Simulation summary

revPBE gives CoPtNi2Si4 in P21/m (remark: doubtful: it includes the strain energy of another functional's geometry) a ΔHf of -0.50 eV per atom. PBE+D3 gives the (1 0 0) facet of tetragonal barium telluride BaTe3 in P-421m, No. 113 (15.8 Å slab) a computed Eg (direct) of 0.997 eV. MACE-MPA-0 (machine-learned potential) gives tetragonal Ti4PbCaBa2O12 in I4/mmm, No. 139 a highest Γ-point phonon frequency of the simulation cell of 770.9 cm-1. DFT-PBE gives a neutral Cu interstitial in cubic InN (32-atom supercell, N-rich conditions) (remark: doubtful: it includes the strain energy of another functional's geometry) a formation energy E_f of 2.86 eV. DFT-PBE predicts that Si substituting for As (8-fold site) in tetragonal cesium copper arsenide CsCu4As3 in P4/mmm, No. 123 (1 of 12 replaced) has an average DOS within approximately ±0.4 eV of the Fermi level of 0.481 states/eV per atom. rSCAN gives a neutral vacancy on the O sublattice (site 3 of 4) in monoclinic magnesium zinc oxide Mg5ZnO6 in P2/m, No. 10 (24-atom supercell) a computed widest band gap in the vicinity of the Fermi level of 2.605 eV and a computed occupied-unoccupied gap of 2.605 eV. PET-OMAD-S (machine-learned potential) predicts that the (0 1 0) facet of orthorhombic ruthenium aluminum nitride RuAl2N3 in Pmmn, No. 59 (6.2 Å slab) has a surface energy σ of 1.20 J m-2. DFT-PBEsol predicts that the (110) surface of rock-salt HfC in Fm-3m (9.7 Å film) has an E_vac − EF of 3.56 eV. In experiments on HfC (Fm-3m), the work function is 3.3 eV (approximate value). DFT-PBEsol predicts that the (0 1 0) facet of monoclinic indium gallium aluminum phosphide InGaAl2P4 in Cm, No. 8 (5.9 Å slab) has an E_vac − E_CBM of 5.04 eV. DFT (r2SCAN) predicts that a neutral In interstitial in In2AlP3 in P3m1 (24-atom cell) (remark: doubtful) has a net μ_spin per cell of 0.332 μ_B and a maximum local spin moment of 0.034 μ_B. EAM (force field) gives B2 PdCu a cell volume per atom of 13.7 A^3/atom. As measured, it has a volume of 13.34 Å³/atom (diffraction). DFT-PBEsol gives the (10-10) facet of trigonal gold copper antimonide AuCuSb2 in P-3m1, No. 164 (3.7 Å slab) an avg. NN distance rNN of 2.623 angstrom, a z_max − z_min of the slab's atomic positions of 1.919 angstrom and a minimum interatomic distance of 2.622 angstrom.